DFT results

| Formula | Space group | Theory | Shear modulus [GPa] | Young's modulus [GPa] | expt. |
|---|---|---|---|---|---|
| ScAsO3 | R3m, #160 | r²SCAN+rVV10 | 33 | 90 | - |
| Cr4Ni15Ga | P4/mmm, #123 | r²SCAN | 95 | 245 | - |
| ScNiAsO | P4/nmm, #129 | r²SCAN | 23 | 64 | - |
| ScCoSi | P4/nmm, #129 | r²SCAN | 81 | 198 | - |
| chalcopyrite AgInSe2 | I-42d | r²SCAN+rVV10 | 12 | 34 | - |
| Ta2Ni3Rh3 | Pmmm | r²SCAN | 126 | 327 | - |
| MgV3O9 | C2/c, #15 | r²SCAN+U | 18 | 44 | - |
| Co2CuGe2 | Pnma, #62 | r²SCAN | 58 | 154 | - |
| beta-elemental tantalum | P4_2/mnm, #136 | GGA-PBEsol | 62 | 170 | Ta (P42/mnm): Young's modulus = 188 GPa (film, nanoindentation); Ta (bcc, Im-3m): shear modulus = 69.2 GPa (polycrystal, 298 K) |
| La2Mo2C3 | C2/m, #12 | r²SCAN | 72 | 183 | - |
| L12 AgAu3 | Pm-3m, #221 | r²SCAN | 20 | 58 | - |
| TiPd5Si | P4/mmm, #123 | GGA-PBEsol | 82 | 217 | - |